DFT results

| crystal | space group | case | experiment | theory | remark | result |
|---|---|---|---|---|---|---|
| trigonal Ba-Sr-Zn compound Ba2SrZn2 | P-3m1 | - | - | GGA-PBEsol | - | formation enthalpy -0.1 eV/atom |
| Ti2CoIr2CuGa2 | P-4m2 | - | - | r²SCAN | - | formation enthalpy -0.6 eV/atom |
| monoclinic lanthanum yttrium oxide (LaYO4) | Cm | - | - | r²SCAN | without LO-TO splitting | top zone-centre optical mode 853 cm⁻¹ |
| HfTa3CN3 | P3m1 | - | - | GGA-PBEsol | - | ρ(300 K) 37 micro-ohm cm |
| orthorhombic TiGeO4 | Pmn21 | - | - | rMS-RPBEl | doubtful: it includes the strain energy of another functional's geometry | formation enthalpy -2.2 eV/atom |
| monoclinic cesium gold aluminum hydride (Cs2AuAlH6) | Cm | lattice parameters set to Cs2AuGaH6 values | - | GGA-PBEsol | - | lowest optical phonon frequency at Γ (imaginary shown as negative) 33.53 cm⁻¹ |
| rhombohedral Bi2Se3 | R-3m | -3% uniaxial strain along [0001] | unstrained Bi2Se3 (R-3m): highest zone-centre phonon = 180 cm⁻¹ (bulk A1g(2) mode, cooled in He-flow cryostat, Raman scattering) | PET-OMAD-S+D3(BJ) (machine-learned potential) | without LO-TO splitting | top zone-centre optical mode 183 cm⁻¹ |
| monoclinic beryllium zinc cadmium sulfide (Be2ZnCdS4) | Pc | lattice parameters set to Be2ZnCdSe4 values | - | HSEsol | - | computed lowest direct band-gap energy E_dir 3.397 eV |
| PdNiCuAl | I-4m2 | - | - | TPSS | - | formation enthalpy -0.5 eV/atom |
| orthorhombic PNO | I212121 | uniaxially strained by +0.8% along [100] | - | HSE | - | computed lowest direct band-gap energy E_dir 7.255 eV |
| LaZn2Al2 | P4/mmm | - | - | r²SCAN | - | ρλ along the c-axis 25.65 10⁻¹⁶ Ω m² |
| monoclinic calcium tin iodide (CaSnI4) | C2/m | - | - | rVV10 | - | bulk modulus 17 GPa |
| rhombohedral WB2 (tungsten diboride) | R-3m | - | WB2 (P6/mmm): volume = 8.03 Å³/atom (diffraction) | WC | - | mean atomic volume 9 Å^3/atom |
| monoclinic magnesium cadmium rhodium germanide (Mg3CdRh4Ge2) | Cm | - | - | r²SCAN | - | computed VBM–CBM gap 0.0 eV |
| tetragonal silver thiogallate | - | - | band gap = 2.73 eV | GW (G0W0 from r2SCAN) | - | computed VBM–CBM gap 2.3 eV |
| tetragonal Zr-Ag compound Zr2Ag3 | P4/nmm | - | - | r²SCAN | - | electronic density of states near the Fermi level (within about 0.2 eV) 0.600 states/eV per atom |